Simulation summary

## HgZnSe2 (R3m), (11-20) surface, 4.1 Å film
DFT (LDA) results
ionization energy: 5.64 eV

## orthorhombic tridymite (SiO2) (C2221), (110) slab, t_film = 4.4 Å
PBE+D3 results
ionization energy: 8.38 eV
expt.: SiO2 (amorphous): ionisation energy 9.4 eV

## diamond cubic Si(110), 11.6-Å-thick slab passivated with hydrogen
HSE06@PBE results
ionization energy: 5.04 eV

## hexagonal-diamond Ge(0001) (P63/mmc), 16.8-Å-thick slab passivated with hydrogen
rSCAN results
ionization energy: 4.45 eV

## CdSn2O3 (C2/m), (100) surface, 13.7 Å film
DFT-r2SCAN results
ionization energy: 4.21 eV

## γ-GaSe (R3m), 2D slab, N = 2 layers
revPBE+D3(BJ) results
ionization energy: 5.38 eV
expt.: GaSe (P-6m2): ionisation energy 5.4 eV (ultraviolet photoemission in ultrahigh vacuum)

## MgCdZn3S5 (R3m), (11-20) surface, 7.8 Å film
DFT-PBEsol results
ionization energy: 6.15 eV

## In2GaN3 (Cmc21), (100) surface, 15.6 Å film
DFT-PBE results
ionization energy: 5.17 eV

## In3AlGa2N6(10-10) (P31m), t_film = 15.2 Å
HSE06@PBE results
ionization energy: 6.03 eV

## Zn2PBr (R3m), 2D slab, N = 2 layers
rVV10 results
ionization energy: 4.29 eV

## HfSnS4 (P2/m), sheet, 1 layer
DFT (LDA) results
ionization energy: 6.70 eV

## ferroelectric NaNO2(110), t_film = 12.1 Å
DFT-r2SCAN results
ionization energy: 6.01 eV

## ZrSSe (P-3m1), 2D slab, 1-layer slab
DFT-r2SCAN results
remark: doubtful
ionization energy: 6.14 eV

## ordered AlP0.2As0.8(11-20) (R3m), t_film = 4.0 Å
DFT-PBE results
ionization energy: 5.71 eV

## ordered CdSe0.5Te0.5(11-20) (P3m1), t_film = 6.6 Å
DFT-PBEsol results
ionization energy: 5.60 eV

## cotunnite (PbCl2) (Pnma), (010) slab, t_film = 6.7 Å
HSE06@PBE results
ionization energy: 7.97 eV

## Ba2LaNbO6(010) (C2/m), t_film = 6.1 Å
DFT-PBE results
ionization energy: 4.57 eV

## PbBr2 (Cmce), sheet, 3 layers
DFT-r2SCAN results
ionization energy: 7.18 eV

## RbAgHfTe3(010) (P21/m), t_film = 8.3 Å
PW91 results
ionization energy: 4.47 eV

## ordered PdTe0.5SeS0.5, 2D slab
DFT-PBE results
remark: doubtful
ionization energy: 5.10 eV

## Li2GaAlO4 (C2/m), (010) surface, 7.1 Å film
DFT-PBEsol results
ionization energy: 5.84 eV

## ordered Mg0.5Zn0.5O(11-20) (P3m1), t_film = 8.2 Å
HSE03 results
ionization energy: 6.57 eV

## Si2CGe(11-20) (R3m), t_film = 3.5 Å
DFT-PBE results
ionization energy: 5.00 eV

## ordered GaTe0.5Se0.5 (P-3m1), 2D slab, N = 2 layers
PBE+D3 results
ionization energy: 4.97 eV

## roquesite (CuInS2), (110) slab, t_film = 5.8 Å
DFT-PBE results
ionization energy: 5.16 eV
expt.: CuInS2 (I-42d): ionisation energy 5.05 eV

## SC16 GaAs (Pa-3), (110) surface, 9.7 Å film
WC results
ionization energy: 4.63 eV
expt.: GaAs (F-43m): ionisation energy 5.47 eV ((110) face)

## ilmenite-type LiNbO3(10-11) (R-3), t_film = 17.3 Å
DFT-PBE results
ionization energy: 7.41 eV

## HfO2, (001) film, about 13 Å thick, with Se for the outermost O
DFT-PBE results
ionization energy: 6.21 eV

## zircon-type ScPO4(110) (I41/amd), t_film = 4.7 Å
DFT-PBE results
ionization energy: 7.83 eV

## cubic BaF2 (Fm-3m), (111) surface, 10.9 Å film
WC results
ionization energy: 6.95 eV

## Na2ReBr6, sheet
DFT-PBE results
ionization energy: 6.25 eV

## ZnTiSb2 (R3m), 2D slab, 1-layer slab
PBE+D3(BJ) results
remark: doubtful
ionization energy: 4.48 eV